Simulation summary

r²SCAN run on Sc2S3 (space group P-1) finished: r2SCAN gap without the coupling = 1.59 eV [observed: Sc2S3 (Fddd): band gap = 2.8 eV]
r²SCAN run on Na2AgCaBr5 (space group Cmc21) finished: r2SCAN gap without the coupling = 3.36 eV
r²SCAN run on cubic hafnium(IV) nitride (space group Fd-3m, cubic) finished: r2SCAN gap without the coupling = 1.29 eV [observed: Hf3N4 (cubic Th3P4 type, I-43d): band gap = 1.8 eV (nearly direct; spectroscopy combined with theory, soft X-ray spectroscopy)]
r²SCAN run on CaBiVO5 (space group Pbca) finished: r2SCAN gap without the coupling = 3.63 eV
r²SCAN run on C18H12CrF6 (space group P-1) finished: r2SCAN gap without the coupling = 1.23 eV
r²SCAN run on CsVN2 (space group Fd-3m) finished: r2SCAN gap without the coupling = 0.77 eV
r²SCAN run on triclinic TiOSCl6 (space group P-1, triclinic) finished: r2SCAN gap without the coupling = 2.65 eV
r²SCAN run on C8H15NO6 (space group P21) finished: r2SCAN gap without the coupling = 5.05 eV
r²SCAN run on orthorhombic RbAuSe (space group Cmcm, orthorhombic) finished: r2SCAN gap without the coupling = 2.15 eV
r²SCAN run on tetragonal InGaN2 (space group I-42d, tetragonal) finished: r2SCAN gap without the coupling = 0.77 eV [observed: In0.5Ga0.5N (alloy, wurtzite, P63mc): band gap = 1.75 eV (film, 295 K, optical absorption)]
r²SCAN run on SrGa2B2O7 (space group Cmcm) finished: r2SCAN gap without the coupling = 4.85 eV
r²SCAN run on tetragonal Cs2AgAuH6 (space group I4/mmm, tetragonal) finished: r2SCAN gap without the coupling = 2.68 eV
r²SCAN run on orthorhombic IrAsSe (space group Pca21, orthorhombic) finished: r2SCAN gap without the coupling = 1.43 eV
r²SCAN run on Ba3B6O11(OH)2 (space group Pc) finished: r2SCAN gap without the coupling = 5.46 eV
r²SCAN run on orthorhombic Ba2Si2Te5 (space group Pna21, orthorhombic) finished: r2SCAN gap without the coupling = 1.58 eV
r²SCAN run on orthorhombic RbTl4I5 (space group Immm, orthorhombic) finished: r2SCAN gap without the coupling = 2.73 eV
r²SCAN run on NbAsO4 (space group Pnna) finished: r2SCAN gap without the coupling = 2.83 eV
r²SCAN run on Tl2SnAs2Se6 (space group P-3) finished: r2SCAN gap without the coupling = 0.82 eV [observed: band gap = 1.08 eV (powder, diffuse reflectance)]
r²SCAN run on SrSnSeS (space group Pmm2) finished: r2SCAN gap without the coupling = 0.44 eV
r²SCAN run on orthorhombic CaAc2H8 (space group Immm, orthorhombic) finished: r2SCAN gap without the coupling = 1.98 eV
r²SCAN run on SrCuN (space group C2/c) finished: r2SCAN gap without the coupling = 0.58 eV
r²SCAN run on rock-salt NaF (space group Fm-3m) finished: r2SCAN gap without the coupling = 7.28 eV [observed: band gap = 11.5 eV]
r²SCAN run on CsRb2PdCl5 (space group P4/mbm) finished: r2SCAN gap without the coupling = 2.09 eV
r²SCAN run on rhombohedral RbH3 (space group R3m, rhombohedral) finished: r2SCAN gap without the coupling = 3.71 eV